Q: What does DFT-HSE06 give for a neutral V<sub>Pb</sub> center (next to 3 S) in ZnPb<sub>5</sub>S<sub>5</sub>Te (P1, No. 1) (24-atom cell)?
A: The computed largest spacing between adjacent energy levels near the Fermi level is 1.283 eV and the computed electronic gap between occupied and empty levels is 0.525 eV.

Q: What does M05 give for a Mo<sub>W</sub> center (site 1 of 2) in tristrontium tungstate (Sr<sub>3</sub>WO<sub>6</sub>) (R-3, No. 148) (1 in 4)?
A: The computed largest spacing between adjacent energy levels near the Fermi level is 5.118 eV and the computed electronic gap between occupied and empty levels is 5.118 eV.

Task: estimate the MVS result for a Fe<sub>Mg</sub> center (4-fold site) in low-pressure magnesium boron nitride (1 in 18).
Answer: computed largest spacing between adjacent energy levels near the Fermi level 2.029 eV and computed electronic gap between occupied and empty levels 0.000 eV

Task: estimate the DFT-PBEsol result for a Pb<sub>In</sub> center (site 2 of 6) in ordered In<sub>0.75</sub>Ga<sub>0.25</sub>P (R3m, No. 160) (1 in 18).
Answer: computed largest spacing between adjacent energy levels near the Fermi level 0.238 eV and computed electronic gap between occupied and empty levels 0.000 eV
Experiment gives In0.75Ga0.25P (P63mc) a band gap of 1.6 eV (nanostructure, 10 K, photoluminescence assigned to band-to-band emission).